First-principles data

We ran rev-vdW-DF2 on FeGe(OH)6 (space group P1) and found that its net moment is 0.14 μB/atom. When magnesium antimonide (space group P3̄m1) is calculated with DFT (r2SCAN), the energy of formation is -0.50 eV/atom. Experiment gives it a formation enthalpy of -240 kJ/mol (298 K, thermochemical tables). We ran r2SCAN+rVV10 on YBCO (Ba2YCu3O7) and found that its bulk modulus is 134 GPa. Experimentally, it has a bulk modulus of 106 GPa (powder, 0 K, ultrasonic pulse-echo). When orthoferrite YFeO₃ is calculated with PBEsol+U (remark: on the crystal relaxed again in that, with a U of 3.5 eV on Fe), the electronic permittivity is 6.41. We ran r2SCAN+D4 on huntite-type gadolinium iron borate and found that its isotropic shear modulus is 56.9 GPa, its isotropic Young's modulus is 155 GPa, its isotropic Poisson's ratio is 0.359, its elastic constant C11 is 336 GPa, its elastic constant C12 is 193 GPa and its elastic constant C13 is 113 GPa. We ran r2SCAN+D4 on Ru₂TiSi (space group Fm3̄m) and found that its volume is 13.2 Å³/atom. When Cr5B3 (space group I4/mcm) is calculated with HSE06+D3, the volume is 9.0 Å³/atom. Measurements on Cr5B3 (I4/mcm) find a volume of 9.18 Å³/atom (diffraction). When thallium(I) selenate (space group Pnma) is calculated with r2SCAN+D3 (remark: D3 may have made this false), the volume is 18.6 Å³/atom. In the lab, Tl2SeO4 (Pnma) shows a volume of 18.84 Å³/atom (291 K, diffraction). We ran PET-OMATPES (a learned potential that was trained on r2SCAN), at its own relaxed structure and not DFT's on Sc₅Sn₃ (space group P6₃/mcm) and found that its energy of formation is -0.76 eV/atom. When CuNb3O8 (space group P21/c) is calculated with MS2, the volume is 11.5 Å³/atom. Experiment gives it a volume of 11.67 Å³/atom (diffraction). We ran revPBE+D3 on olivine-type cadmium orthogermanate (space group Pnma) and found that its calculated least direct gap is 1.24 eV. When Heusler Ru₂VSi is calculated with MS2, the energy of formation is -0.61 eV/atom. When fluorite calcium fluoride is calculated with DFT (PBEsol), the TO phonon at Γ is 249 cm⁻¹. When it is measured, the zone-centre TO phonon is 261 cm⁻¹. We ran RPBE on brucite Mg(OH)2 (space group P-3m1) (remark: it relaxed far from the starting structure) and found that its static permittivity is 5.1. Experiment gives it a static permittivity of 8.9 (brucite). When rock-salt cesium hydride is calculated with BLYP, the calculated band gap is 2.54 eV. In the lab, it shows a band gap of 4.4 eV (at zero pressure). When IrS2 (space group Pnma) is calculated with HSE06, corrected for spin-orbit coupling, the calculated least direct gap is 1.44 eV. As measured, it has an optical gap of 0.9 eV (298 K). When Rh₂Si (space group Pnma) is calculated with PBE+D3, the volume is 13.0 Å³/atom. We ran PBE0 on strontium gallate (space group P2₁/c) and found that its volume is 14.5 Å³/atom. As measured, it has a volume of 14.42 Å³/atom (diffraction). We ran HSEsol on Li₂WO₃(TeO₃) (space group P2₁/c) and found that its calculated least direct gap is 4.85 eV. When RhSn₂ (space group I4/mcm) is calculated with DFT (PBE), the volume is 20.2 Å³/atom. Experimentally, RhSn2 (I4/mcm) has a volume of 19.25 Å³/atom (diffraction). When sulvanite (Cu₃VS₄) is calculated with DFT (r2SCAN), the energy of formation is -0.72 eV/atom. We ran optB88-vdW on CeS (space group Fm-3m) and found that its bulk modulus is 78 GPa. When it is measured, the bulk modulus is 82 GPa (static compression). When manganese metasilicate (space group P2₁/c) is calculated with BEEF-vdW, the lattice constant a is 9.667 Å, the lattice constant b is 9.524 Å, the lattice constant c is 5.404 Å and the cell angle β is 101.06 degrees. When cubic thallium cadmium sulfate is calculated with B3LYP, the volume is 15.8 Å³/atom. Experiment gives it a volume of 14.89 Å³/atom (295 K, diffraction). We ran LAK on Al2W3O12 (space group Pbcn) and found that its lattice constant a is 12.606 Å, its lattice constant b is 9.090 Å and its lattice constant c is 9.171 Å. We ran DFT (LDA) on chalcopyrite copper gallium telluride (space group I4̄2d) and found that its isotropic shear modulus is 28.9 GPa, its isotropic Young's modulus is 75.1 GPa, its isotropic Poisson's ratio is 0.297, its elastic constant C11 is 86.8 GPa, its elastic constant C12 is 49.8 GPa and its elastic constant C13 is 49.2 GPa. Experimentally, it has a Young's modulus of 60.4 GPa (chalcopyrite, ultrasound). When rock-salt rubidium chloride is calculated with hybrid DFT (HSE06), the energy of formation is -2.07 eV/atom. As measured, it has a formation enthalpy of -435.4 kJ/mol (B1, 298.15 K). When lithium metasilicate (space group Cmc2₁) is calculated with MACE-MPA-0 (a learned potential that was trained on PBE), at its own relaxed structure and not DFT's, the energy of formation is -2.49 eV/atom. When it is measured, the formation enthalpy is -1649.5 kJ/mol (single crystal, 298.15 K). We ran DD-RSH-CAM with spin-orbit coupling on scheelite-type lead(II) molybdate (on the r2SCAN structure) and found that its calculated least direct gap is 4.53 eV. We ran DFT (LDA) on cesium antimony bromide (space group P3̄m1) and found that its lattice constant a is 7.618 Å and its lattice constant c is 9.456 Å. As measured, Cs3Sb2Br9 (P-3m1) has a = 7.896, c = 9.699 Å (trigonal layered halide perovskite, synchrotron powder XRD). We ran LAK on α-tin monoselenide (on the r2SCAN+rVV10 structure) and found that its calculated least direct gap is 1.37 eV. Measurements on it find a smallest direct gap of 1.2 eV (orthorhombic, 300 K). We ran DFT (PBEsol) on rock-salt yttrium antimonide (space group Fm3̄m) and found that its energy of formation is -1.21 eV/atom. Experiment gives it a formation enthalpy of -50 kcal/mol, or -1.08 eV/atom (NaCl type).